DFT results

Q: What does time-dependent LDA give for Tc2Pt2B [P3m1, trigonal]?
A: The main peak of electron energy loss by TDDFT is 29.8 eV.

Q: What does DFT (r2SCAN) give for LiCuHgS2 [P3m1, trigonal]?
A: The computed band gap is 0.0 eV.

Q: What does r2SCAN+rVV10 give for SnCl2 [P-3m1, trigonal]?
A: The volume is 30 Å³ per atom.
When SnCl2 (Pnma) is measured, the volume is 26.49 Å³/atom (diffraction).

Task: estimate the DFT (r2SCAN) result for LiGaO2 [Pna21].
Answer: density 4.21 g/cm³, energy above competing phases -87 meV/atom and cohesive energy 4.74 eV/atom
Experiment gives it a density of 4.187 g/cm³ (orthorhombic, point group mm2, single crystal).

Q: What does DFT (r2SCAN) give for KLuO2 [R-3m]?
A: The electronic permittivity is 3.43, the lowest optical vibration at Γ is 104 cm⁻¹ and the highest vibration at Γ, with the longitudinal shift is 523 cm⁻¹.

Q: What does r2SCAN+rVV10 give for GaSi2N2 [P-3m1, trigonal]?
A: The width of the clear window above the lowest plasmon is 0.00 eV, the width of the hyperbolic range of photon energy is 2.20 eV, the chroma C* is 10, the lightness L* is 86, the redness a* is -3 and the yellowness b* is 10.

Task: estimate the r2SCAN, for one domain at 0 K result for SrMgAsH [P3m1].
Answer: size of the longitudinal piezoelectric coefficient d along c 70.8 pC/N

Task: estimate the r2SCAN+rVV10 result for Y6B7F6 [C2/m, monoclinic].
Answer: formation energy -2.1 eV per atom

Q: What does r2SCAN+U give for spinel HgCr2O4?
A: The holes' least distance to the next band, among the states near their edge is 0.00 eV, the hole mass in the lightest direction is 5.48 mₑ, the hole mass in the heaviest direction is 5.48 mₑ, the holes' distance to the next band at their edge is 0.12 eV, the distance from the electrons' edge to the other spin's is 0.41 eV and the distance from the holes' edge to the other spin's is 0.90 eV.

Q: What does DFT (r2SCAN) give for Ca3P2 [C2/m, monoclinic]?
A: The volume is 27 Å³ per atom.

Task: estimate the DFT (r2SCAN) result for KBH4 [R3m, rhombohedral] (spin-unpolarized).
Answer: volume 14 Å³ per atom
When KBH4 (P42/nmc) is measured, the volume is 12.01 Å³/atom (diffraction).

Task: estimate the time-dependent r2SCAN result for Ir5PtBe4 [P4/mmm].
Answer: main peak of electron energy loss by TDDFT 29.2 eV

Task: estimate the DFT (r2SCAN) result for Sr2(TeO3)Br2 [P1, triclinic].
Answer: volume 25 Å³ per atom

Task: estimate the DFT (r2SCAN) result for Hf3GeO8 [P2/c, monoclinic].
Answer: net magnetic moment 0.0 μB per atom

Q: What does DFT (r2SCAN) give for alpha-NbO2?
A: The volume is 12 Å³ per atom.
When it is measured, the volume is 11.72 Å³/atom (diffraction).

Task: estimate the r2SCAN with independent particles and HSE06's gap, where absorption reaches 1 per μm result for CsLuO2 [I-42d] (gap: HSE06, wavelength: 589, thickness: 500).
Answer: photon energy at which absorption reaches 1 per μm 5.57 eV

Task: estimate the vdW-DF3-opt2 result for beta-ZrI2.
Answer: density 6.07 g/cm³ and energy above competing phases -70 meV/atom

Q: What does hybrid DFT (HSE06) give for Sr3Si2As4 [C2/c]?
A: The computed least direct gap is 1.49 eV.

Q: What does r2SCAN+rVV10 give for CsK4SbTe [P4/mmm, tetragonal]?
A: The density is 3.07 g/cm³, the energy above competing phases is 17 meV/atom and the cohesive energy is 2.24 eV/atom.

Task: estimate the hybrid DFT (HSE06) result for LiBeN [P21/c, monoclinic].
Answer: computed least direct gap 3.22 eV

Q: What does DFT (r2SCAN) give for SrLuCuTe3 [Cmcm, orthorhombic]?
A: The volume is 29 Å³ per atom.

Q: What does DFT (r2SCAN) give for Tl2CdZrS4 [C2/c, monoclinic]?
A: The density is 6.35 g/cm³, the energy above competing phases is 39 meV/atom and the cohesive energy is 3.89 eV/atom.

Q: What does DFT (r2SCAN) give for Li2CaBi2 [I4/mmm, tetragonal]?
A: The formation energy is -0.7 eV per atom.

Task: estimate the DFT (r2SCAN) result for SnGeI4 [P21/m].
Answer: mean electron effective mass 0.27 electron masses